First-principles data

Compound  Space group  Functional  Result  measured
cubic cesium triiodogermanate  Pm-3m, no. 221  DFT (r2SCAN)  directionally averaged hole effective mass (harmonic mean) 0.051 m₀  -
HfGe  Cmcm, no. 63  PW91  computed electronic band gap 0.0 eV  HfGe (Pnma): band gap = 0 eV (metallic, no gap)